Computed values

According to BEEF-vdW, chalcopyrite zinc silicon diphosphide has a formation energy of -0.34 eV per atom. Experimentally, it has a formation enthalpy of -123.9 kJ/mol, or -0.321 eV/atom.

According to r2SCAN+D3, Sn₂Na₃ClF₆ [R3̄c] has a formation energy of -2.60 eV per atom.

At the r2SCAN level, gamma-trisilicon tetranitride [Fd3̄m] shows a formation energy of -1.12 eV per atom. In the lab, it shows a formation enthalpy of -776 kJ/mol (powder, oxide melt drop solution calorimetry).

According to PBE, tetragonal zircon bismuth vanadium tetraoxide [I4₁/amd] has a formation energy of -1.98 eV per atom.